DFT results

- Co2HfSi2 (I4/mmm): HISS (remark: without LO-TO splitting) highest-frequency Γ mode without LO–TO splitting 542 1/cm
- C54 RuAl2: HSEsol cell volume per atom 13.4 Å³/atom
- SOCl2 (P21/m), at 1 GPa: HSE06+D3(BJ) calculated band gap E_g 4.54 eV
- CaBi2HfO6 (R3, rhombohedral), ε_biax = -1.2% in the (0001) plane: HSE06 hybrid DFT lowest optical phonon frequency at Γ (imaginary shown as negative) 76.28 1/cm
- Ag2HgGeSe2Te2 (Fmm2, orthorhombic), +3% strain along the [100] axis, no transverse cell relaxation: DFT-LDA calculated band gap E_g 0.00 eV
- pyrite-type MgF2: r2SCAN meta-GGA (remark: without LO-TO splitting) highest-frequency Γ mode without LO–TO splitting 475 1/cm; vs expt.: MgF2 (P42/mnm): highest zone-centre phonon = 515 cm⁻¹ (polarized Raman scattering at room temperature)
- Rb2Se (Fdd2, orthorhombic): HSE06 hybrid DFT calculated E_g^dir 2.715 eV
- Be4SO3 (Amm2, orthorhombic), ε_biax = +2% in the (001) plane: DFT (PBEsol) total energy per atom referenced to zero strain 6.924 meV/atom, average in-plane normal stress (+ tensile, − compressive) 6.111 GPa